Calculated properties

TiCu3Al4 (space group #123)
functional: MS-PBEl
volume: 13.9 Å³ per atom

Ni8SnGe (space group #12)
functional: BEEF-vdW
volume: 13.5 Å³ per atom

Ba2AsI (space group #160)
functional: r²SCAN
volume: 42.3 Å³ per atom

Y3Ru2Au (space group P4/mmm), +3% uniaxial strain along [100]
functional: GGA-PBEsol
volume: 20.2 Å³ per atom

SrPtSb (space group #194)
functional: GGA-PBEsol
volume: 26.4 Å³ per atom

Sr2Rh3Zn (space group #166)
functional: GGA-PBEsol
volume: 18.6 Å³ per atom

InGaAlSb3 (space group #44)
functional: PET-OMAD-S+D3(BJ) (machine-learned potential)
volume: 29.6 Å³ per atom

LaBiO2Te (space group #107)
functional: SCAN+rVV10
volume: 21.0 Å³ per atom

MnZnSn2O6 (space group #146)
functional: GGA-PBEsol
volume: 11.7 Å³ per atom

wolframite-type MgWO4 (space group P2/c)
functional: HSE06
volume: 10.9 Å³ per atom
observed: volume 11.00 Å³/atom (diffraction)

Sc3Au2Zn (space group #123)
functional: r²SCAN
volume: 19.0 Å³ per atom

MgBe5S2Te4 (space group P3m1), -1.5% uniaxial strain along [0001]
functional: PBEsol+D3(BJ)
volume: 20.0 Å³ per atom